Simulation summary

tetragonal CaMgS2 (P4/mmm, no. 123) (on the lattice of SrMgS2) was studied in r2SCAN meta-GGA, where its average nearest-neighbor distance ⟨d_NN⟩ equals 2.851 angstrom and its average nearest-neighbor distance at the 6-coordinate Ca site equals 2.855 angstrom.

Within HSE06@PBE, monoclinic AlGa2LuO6 (Cm, no. 8) (-3% biaxial strain in the (001) plane) is found to have a computed min. direct gap of 5.161 eV.

monoclinic GeIn2Na2S6 (Cc, no. 9) (+2.25% uniaxial strain along [100]) was studied in GGA-PBE, where its volume per atom equals 26.8 Å³ per atom. Experiment gives unstrained GeIn2Na2S6 (Cc) a volume of 25.07 Å³/atom (293 K, diffraction).

Within DFT-LDA, Hg2ClI (I4mm) (remark: without LO-TO splitting) is found to have a highest Γ-point phonon frequency of 240 cm^-1.

Within vdW-DF, orthorhombic ordered SnS1.5Se0.5 (Imm2, no. 44) (-2.4% uniaxial strain along [100]) is found to have a computed band gap of 0.59 eV.

An ultrathin sheet of AlB3N2P2 (-3% biaxial strain in its plane) was studied in GFN1-xTB (tight binding), where its computed band gap equals 0.90 eV.

hexagonal Mg2PbPt (P6_3/mmc, no. 194) (at 2 GPa) was studied in TPSS, where its density of electronic states g(E) within roughly 0.2 eV on either side of the Fermi level equals 0.188 states/eV per atom.

Within GGA-PBEsol, monoclinic C3Ta2Zr (P2_1/m, no. 11) (+0.5% uniaxial strain along [001]) is found to have a density of electronic states g(E) within roughly 0.4 eV on either side of the Fermi level of 0.286 states/eV per atom, an elastic strain energy of 0.397 meV atom⁻¹ and a uniaxial stress (+ tensile, − compressive) of 2.228 GPa.